HfInIrPd (F4̄3m, #216) was studied in HSE06 hybrid DFT, where its lowest optical phonon frequency at Γ (imaginary shown as negative) equals 90.72 cm^-1.
orthorhombic CuO₂Sr (applied [010]–[001] shear of +2.4%) was studied in BLYP, where its D(E) averaged from about 0.2 eV below to about 0.2 eV above E_F equals 0.173 states/eV per atom.
MgHg3Te4 (P-4m2) was studied in revTPSS, where its ΔE_f equals -0.3 eV atom⁻¹.
In the lab, AlO3Y (P63/mmc) shows a volume of 12.34 Å³/atom (diffraction). Within SCAN+rVV10, AlO₃Y (Imma, #74) is found to have a cell volume per atom of 10 Å³ per atom.
Within r2SCAN meta-GGA, BaMgCu2P2 (P-3m1) (+0.5% biaxial strain in the (11-20) plane) is found to have a D(E) averaged from about 0.2 eV below to about 0.2 eV above E_F of 0.085 states/eV per atom, a strain energy E_s of 0.462 meV atom⁻¹ and a mean biaxial stress (tension positive) of 0.771 GPa.
O₃Sn₂ (C2/m, #12) was studied in MACE-MPA-0+D3(BJ) (machine-learned potential), where its lowest optical phonon frequency at Γ (imaginary shown as negative) equals 64.24 cm^-1.
Within PET-MAD-S 1.6 (machine-learned potential), AgAu₃Ca₄P₄ (Imm2, #44) is found to have a speed of sound (shear waves, polycrystal) of 2.396 km/s and a Θ_D (elastic) of 288.3 K.
Within r2SCAN+SOC, CaGa₃Mg (I4̄m2, #119) is found to have a ΔE_f of -0.4 eV atom⁻¹.
BGa₄P₅ (R3m, #160) was studied in DFT-LDA, where its orientationally averaged effective hole mass (harmonic average) equals 0.223 m_0.
LaOSbTa (P4/nmm, #129) was studied in HSE03+SOC, where its D(E) averaged from about 0.2 eV below to about 0.2 eV above E_F equals 0.531 states/eV per atom.
Within MACE-MPA-0 (machine-learned potential), LaO₆PZr (P312, #149) is found to have a cell volume per atom of 13 Å³ per atom.
Within DFT (PBEsol), CaAg3Au2 (Imm2) is found to have a cell volume per atom of 19 Å³ per atom.